DFT results

TiS3 in P2_1/m was studied in r²SCAN+rVV10, where its energy release (−ΔE) on reactive uptake of O2 equals 5.50 eV per molecule and its relative mass taken up as O2 in the first step equals 22.2 %. Within DFT (r2SCAN), GeNb3S6 in P63/mcm is found to have an atomic volume of 19.8 Å³/atom. As measured, it has a volume of 19.47 Å³/atom (diffraction). Within DFT-PBE, CaBeSiO4 in Cc is found to have a magnetic moment of 0.00 μB per atom. Fe2Co4AlSi in P4/mmm was studied in DFT-PBE, where its magnetic moment equals 1.34 μB per atom. As measured, Co2FeAl0.5Si0.5 (alloy, Heusler, Fm-3m) has a saturation moment per atom of 1.38 μB (epitaxial film, SQUID magnetometry).